At the DD-r2SCANH with spin-orbit coupling level, Cs$_2$NaInH$_6$ [Fm$\bar{3}$m, no. 225] shows a calculated E$_g$ of 3.36 eV.
According to DFT (PBE), BaUAu$_4$Si$_4$ [P4/mmm, no. 123] has a calculated E$_g$ of 0.00 eV.
According to an optimally tuned hybrid with spin-orbit coupling, Tl$_2$HgZnF$_6$ [R$\bar{3}$, no. 148] has a calculated E$_g$ of 6.61 eV.
At the DFT (r2SCAN) level, La$_3$MnFeS$_7$ [P6$_3$, no. 173] shows a calculated E$_g$ of 1.20 eV.
At the DFT (r2SCAN) level, Cs$_2$NiAs$_2$ [Cmcm, no. 63] shows a calculated E$_g$ of 1.05 eV.
At the r2SCAN+rVV10 level, Ag$_8$Ge [I4/mmm, no. 139] shows a calculated E$_g$ of 0.00 eV.
At the DFT (r2SCAN) level, ThPb [P6$_3$22, no. 182] shows a calculated E$_g$ of 0.00 eV.
At the r2SCAN+rVV10 level, CsLiCr$_2$As$_2$ [P4/nmm, no. 129] shows a calculated E$_g$ of 0.00 eV.
At the DFT (PBE) level, Sr$_2$YBiO$_6$ [Fm$\bar{3}$m, no. 225] shows a calculated E$_g$ of 2.21 eV.
At the hybrid DFT (HSE06) level, ZnAl$_2$S$_4$ [Pc, no. 7] shows a calculated E$_g$ of 4.48 eV. Measurements on ZnAl2S4 (Fd-3m) find a band gap of 3.5 eV (single crystal, 300 K, optical absorption edge).
At the hybrid DFT (HSE06) level, KCdCl$_3$ [Pnma, no. 62] shows a calculated E$_g$ of 5.07 eV.
At the hybrid DFT (HSE06) level, USb$_2$O$_6$ [Cmc2$_1$, no. 36] shows a calculated E$_g$ of 3.01 eV.
According to hybrid DFT (HSE06), CuReN$_2$ [P6$_3$/mmc, no. 194] has a calculated E$_g$ of 1.30 eV.
According to DD-r2SCANH with spin-orbit coupling, PaO$_2$Cl [P$\bar{3}$m1, no. 164] has a calculated E$_g$ of 4.13 eV.
At the DFT (r2SCAN) level, LiLuO2 [Pca21] shows a calculated E$_g$ of 5.27 eV.
According to DD-r2SCANH with spin-orbit coupling, Na$_3$AgBi$_2$O$_6$ [C2, no. 5] has a calculated E$_g$ of 2.70 eV.
According to hybrid DFT (HSE06), LuMg$_2$AlTe$_5$ [R$\bar{3}$m, no. 166] has a calculated E$_g$ of 0.11 eV.
According to hybrid DFT (HSE06), Na2ZrSe3 [C2/m] has a calculated E$_g$ of 2.14 eV.
At the r2SCAN+U level, MnFeCrO$_4$ [Imma, no. 74] shows a calculated E$_g$ of 1.10 eV.
At the DFT (r2SCAN) level, Zr3TaOs3Si2 [P-62m] shows a calculated E$_g$ of 0.00 eV.
According to hybrid DFT (HSE06), BeHF [Cmc2$_1$, no. 36] has a calculated E$_g$ of 6.82 eV.
According to hybrid DFT (HSE06), LiLuSiO4 [Pbcn] has a calculated E$_g$ of 7.13 eV.
According to DFT (r2SCAN), NaCu$_3$S$_3$ [P$\bar{6}$m2, no. 187] (without spin polarization) has a calculated E$_g$ of 0.00 eV.
According to hybrid DFT (HSE06), tetragonal AgInS$_2$ has a calculated E$_g$ of 1.52 eV. Measurements on it find a band gap of 1.87 eV (tetragonal chalcopyrite).